DFT results

Experiment gives Ca3PCl3 (Pm-3m) a volume of 26.22 Å³/atom (diffraction). cubic Ca₃PCl₃ (space group Pm3̄m) was studied in r2SCAN+rVV10, where its V/N equals 25.8 Å^3/atom. tetragonal Fe₃Ir₄ (space group I4/mmm) was studied in DFT-r2SCAN, where its spin-spiral energy gain over the lowest collinear state equals 0.0 meV per magnetic atom, its deviation from collinearity of the nearest mutually rotated spins in the spin spiral equals 0.00 ° and its spin-spiral rotation angle per unit length equals 0 ° per nm. The (101̄0) facet of hexagonal CsMgI₃ (cesium magnesium iodide) (space group P6₃/mmc) was studied in r2SCAN+rVV10, where its surface energy per unit area equals 0.16 J m⁻². Within DFT-r2SCAN, monoclinic RbCr₃S₅ (space group C2/m) is found to have a theoretical energy band gap of 1.34 eV. LiGaO2 (space group Pna21) was studied in DFT-r2SCAN, where its E_form equals -2.22 eV/atom. The (001) facet of orthorhombic SrLu₂O₄ (strontium lutetium oxide) (space group Pnma) was studied in DFT-r2SCAN, where its ionization energy equals 5.05 eV. epsilon-Fe₅Al₈ was studied in DFT-r2SCAN, where its theoretical density equals 4.81 g/cm^3, its ΔE vs. competing phases equals 44 meV per atom, its atomization energy per atom equals 4.21 eV/atom and its N(E_F) equals 0.39 per eV per atom. Within r2SCAN+D4, orthorhombic ZrAsTe (space group Immm) is found to have a bulk modulus K of 71 GPa. Mg4VO5 (space group I4/mmm) was studied in r2SCAN+U, where its highest magnetic moment on any atom equals 2.17 μB, its J_s equals 0.00 T and its energy advantage of parallel spin alignment over the best alternative arrangement equals -208 meV per magnetic atom. Within DFT-r2SCAN, monoclinic CaLaNiFeO₆(113̄) (space group Pc) (remark: may be polar) is found to have a surface energy per unit area of 1.24 J m⁻². In the lab, BaMoO4 (I41/a) shows a formation enthalpy of -373.8 kcal/mol (298 K). Within DFT-r2SCAN, tetragonal barium molybdate is found to have an E_form of -2.76 eV/atom. trigonal Fe₂Co₃Ge (space group P3̄m1) was studied in DFT-r2SCAN, where its bulk modulus K equals 200 GPa. CaTi2Ir2 (space group I4/mmm) was studied in DFT-r2SCAN, where its E_form equals -0.79 eV/atom. Within HSE06+D3, Cu2ZnGeTe4 (space group I-4) is found to have a V/N of 26.1 Å^3/atom. orthorhombic Fe₃Al₂Si₄(043) (space group Cmcm) (no spin) was studied in DFT-r2SCAN, where its surface energy per unit area equals 2.11 J m⁻². Within r2SCAN+U fit to orders, Monte Carlo, monoclinic NiMnSc₂O₆ (space group P2₁/c) (couplings: orders, transition: Curie, tesla: 5) is found to have a Curie temperature from energy mapping of 21 K. rhombohedral Ti₃Ir₃Al₂ (space group R3m) was studied in DFT-PBEsol, where its total magnetic moment per atom equals 0.00 μ_B/atom. The (100) facet of orthorhombic MnTiO₃ (manganese titanate) (space group Pnma) was studied in DFT-r2SCAN, where its surface energy per unit area equals 1.24 J m⁻². Within DFT-r2SCAN, MgTa2N3 (space group P63/mcm) is found to have a V/N of 10.2 Å^3/atom. Within DFT-HSE06, tetragonal Sr₁₀MnRu₄O₂₀ (space group I4/m) is found to have a theoretical energy band gap of 0.46 eV. hexagonal Hf₆RuGa₂(0001) (space group P6̄2m) was studied in DFT-r2SCAN, where its surface energy per unit area equals 1.95 J m⁻². Within DFT-HSE06, monoclinic K₂BH₄ (space group P2₁/m) is found to have a theoretical energy band gap of 0.00 eV. Within r2SCAN+U, Na2CuP2O7 (space group C2/c) is found to have a bulk modulus K of 49 GPa. Within r2SCAN+U, orthorhombic Sr₃Ni₂O₅ (space group Immm) is found to have a theoretical density of 5.64 g/cm^3 and a ΔE vs. competing phases of 96 meV per atom. The (311) surface of MnNi2 (space group Cmmm) was studied in DFT-r2SCAN, where its vacuum work function equals 4.59 eV. When Si3N4 (Fd-3m) is measured, the band gap is 4.85 eV (powder, soft X-ray emission and absorption). beta-silicon nitride (space group P6₃/m) was studied in DFT-HSE06, where its theoretical direct band gap equals 6.01 eV. The (010) facet of monoclinic TiO(SO₄) (titanyl sulfate) (space group C2/c) was studied in DFT-r2SCAN, where its surface energy per unit area equals 0.57 J m⁻². Within DFT-r2SCAN, monoclinic ordered Ga₀.₂₅Al₀.₇₅N (space group Pm) is found to have a V/N of 10.6 Å^3/atom. Experiment gives CrTe2 (P-3m1) a saturation moment per atom of 0.5667 μB. 1T-chromium ditelluride was studied in r2SCAN+rVV10 (remark: the magnetic order is undecided), where its highest magnetic moment on any atom equals 2.96 μB, its J_s equals 0.38 T, its modulus of the electron spin polarization P(E_F) equals 29 % and its energy advantage of parallel spin alignment over the best alternative arrangement equals 2.4 meV per magnetic atom. Within r2SCAN+rVV10, MgGa2Se4 (space group I-4) is found to have an E_form of -0.93 eV/atom. orthorhombic Mg₂InSbN₄ (space group Pmn2₁) was studied in DFT-HSE06, where its theoretical energy band gap equals 2.24 eV. tetragonal ThMgC(111) (space group P4/nmm) was studied in DFT-r2SCAN, where its surface energy per unit area equals 1.05 J m⁻².